Calculated properties

Task: estimate the r2SCAN+U result for CdCoMn2Ti2O8 [Imm2].
Answer: formation energy from the elements -2.34 eV per atom

Task: estimate the r2SCAN+U result for NiCO3 [R-3c].
Answer: volume 9.0 Å^3/atom
When it is measured, the volume is 9.05 Å³/atom (diffraction).

Q: What does r²SCAN give for LiCaNb$_3$O$_6$ [P$\bar{6}$c2]?
A: The formation energy from the elements is -2.77 eV per atom.

Task: estimate the r²SCAN result for MnAlSi(2 1 0) [Pnma] (no spin).
Answer: surface formation energy 2.09 J m-2

Q: What does r2SCAN+U give for La$_4$Co$_3$IO$_{14}$ [P1]?
A: The maximum local magnetic moment is 2.93 μ_B, the spontaneous magnetization is 0.00 T and the lowest energy among non-FM spin configurations, referenced to FM is -75 meV per magnetic atom.

Q: What does r²SCAN give for the (0001) surface of Nb4Mn6BeZn [P-3m1]?
A: The surface formation energy is 2.55 J m-2.

Q: What does r2SCAN+rVV10 give for Ga2SiTe5 [P21]?
A: The formation energy from the elements is -0.24 eV per atom.

Q: What does r2SCAN+rVV10 give for WMo2O7 [P21] (remark: the magnetic order is undecided)?
A: The magnetization M is 0.00 Bohr magnetons per atom.

Task: estimate the r²SCAN result for Cs$_4$BaAu$_6$ [R$\bar{3}$c].
Answer: density 6.72 g/cm3, decomposition energy ΔE$_d$ (compound minus competing phases) 116 meV per atom and energy of cohesion 2.67 eV per atom

Task: estimate the r2SCAN+U+rVV10 result for CdMn$_2$WO$_6$ [R3].
Answer: maximum local magnetic moment 4.20 μ_B, spontaneous magnetization 0.00 T and lowest energy among non-FM spin configurations, referenced to FM -9 meV per magnetic atom

Q: What does r²SCAN give for FeZn [P4/mmm]?
A: The volume is 12.5 Å^3/atom.

Task: estimate the r²SCAN result for Co$_3$Ni$_4$Pt [P4/mmm].
Answer: density 11.10 g/cm3, decomposition energy ΔE$_d$ (compound minus competing phases) 35 meV per atom, energy of cohesion 4.84 eV per atom and DOS(E$_F$) 0.82 per eV per atom

Q: What does r²SCAN give for Mn$_2$Rh$_4$SnGe [P4/mmm]?
A: The B$_0$ is 196 GPa.

Task: estimate the r²SCAN result for Zr$_3$TaOs$_3$Si$_2$(11$\bar{2}$0) [P$\bar{6}$2m].
Answer: surface formation energy 2.45 J m-2

Task: estimate the r²SCAN result for Co6RhPt [P-6m2].
Answer: rigidity modulus 83 GPa and elastic modulus 222 GPa

Task: estimate the r²SCAN result for ZnGeC [P$\bar{3}$m1].
Answer: magnetization M 0.00 Bohr magnetons per atom